Task: estimate the DFT (r2SCAN) result for Ag3PtZn4 in P4/mmm, #123.
Answer: N(E) within ~0.2 eV of EF 0.272 states/eV per atom

Q: What does hybrid DFT (HSE06) give for tetrataenite (FeNi) (uniaxial [100] strain of +3%)?
A: The N(E) within ~0.2 eV of EF is 0.269 states/eV per atom, the spin polarization near the Fermi level is -19.05 %, the largest atomic spin magnetic moment is 3.436 Bohr magnetons and the uniaxial stress σ (positive in tension) is 6.406 GPa.
Experimentally, unstrained FeNi (alloy, Fm-3m) has an ordered moment of 2.6 μB (for Fe, neutron diffuse scattering).